First-principles data

| formula | space group | case | method | result | lab value |
|---|---|---|---|---|---|
| AlGe₂O₆Ta | P4/mmm, #123 | at 10 GPa | PBEsol | dilatation ΔV/V -4.451 % | - |
| CGeSi₂ | P3m1, #156 | -1.5% (0001) biaxial strain | GFN1-xTB (tight binding) | volume 16 Å³ per atom | - |
| NaCl-type yttrium monosulfide | - | - | PBEsol | calculated density 4.952 g/cm³; mean distance to the closest neighbouring atom 2.727 Å; unit cell dimension a 5.454 Å; mean distance between the yttrium site and the 6 closest atoms 2.727 Å | density = 4.83 g/cm³, a = 5.489 Å (powder X-ray diffraction) |
| Al₄AsP₂Sb | R3m, #160 | - | PBE | effective mass of electrons 0.35 mₑ | - |
| In2GaSb3 | Imm2 | -0.8% uniaxial strain along [010] | PBEsol | unit cell dimension a 4.507 Å; unit-cell parameter b 13.40 Å; c-axis lattice parameter 6.392 Å; calculated density 5.720 g/cm³; mean distance to the closest neighbouring atom 2.701 Å; d_min(Sb–first shell) 2.642 Å | - |
| LuIn3 | Pm-3m | - | PET-OMat-S (machine-learned potential) | ΔH_f -0.3 eV/atom | - |
| KNbO3 | Amm2 | +2% uniaxial strain along [100], other dimensions held | PBE | mean distance to the closest neighbouring atom 2.089 Å; d_min(O–first shell) 1.871 Å; maximum distance from O to its first-shell neighbors 2.043 Å | - |
| RuIrNiAl3 | P4mm | - | LDA | theoretical bandgap 0.0 eV | - |
| Al₂Cu₃ | R3̄m, #166 | - | SevenNet-l3i5 (machine-learned potential) | volume 13 Å³ per atom | - |
| Cl₂Eu₇F₁₂ | P6̄, #174 | - | PBE+U | ΔH_f -4.0 eV/atom | - |
| S₅SeSn₂Ti | P3m1, #156 | - | rev-vdW-DF2 | volume 22 Å³ per atom | - |
| Cr₃O₈W | Cmmm, #65 | - | PBEsol | DOS within ~0.4 eV of E_F 0.291 states/eV per atom; spin polarization P close to the Fermi level 69.10 %; largest on-site spin moment 2.492 Bohr magnetons | - |